DFT results

Formula & Symmetry & System & measured & Functional & Remark & Result \\
\hline
monoclinic Ba$_3$Sr$_3$S$_2$Se$_4$ & Cm & - & - & MACE-MPA-0+D3(BJ) (machine-learned potential) & - & formation energy -2.14 eV per atom \\
tetragonal La$_4$Zr$_4$BiPb$_3$ & I4mm & - & - & DFT-HSE06 & - & density of states within about 0.4 eV of the Fermi level 0.832 states/eV per atom; energy of mixing from LaZrBi and LaZrPb in the P4/nmm structure -2.677 meV/atom \\
CaAg2 & Imma & - & - & HISS & - & density of states within about 0.2 eV of the Fermi level 0.321 states/eV per atom \\
trigonal CuSnSb & P3m1 & - & - & DFT-HSE06 & doubtful: it relaxed to a cell whose proportions differ from the given one's by over 8% & density of states within about 0.2 eV of the Fermi level 0.258 states/eV per atom; mean Fermi velocity 10.26 10⁵ m/s \\
cubic CsRbCdZnF$_6$ & F$\bar{4}$3m & - & - & DFT-HSE06 & - & formation energy -2.61 eV per atom \\
LiCuSc2Se4 & I-42m & +1.8% shear strain between [100] and [001] & - & DFT-PBEsol & - & calculated smallest direct gap 1.567 eV \\
cubic ZrWV$_2$ & Fm$\bar{3}$m & - & - & DFT (LDA) & - & volume 15.1 Å³ per atom \\
cubic MgZn$_3$O$_4$ & P$\bar{4}$3m & under 2 GPa & MgZn3O4 (alloy, P63mc): band gap 3.83 eV (film, optical absorption) & DFT-HSE06 & - & calculated band gap 2.95 eV \\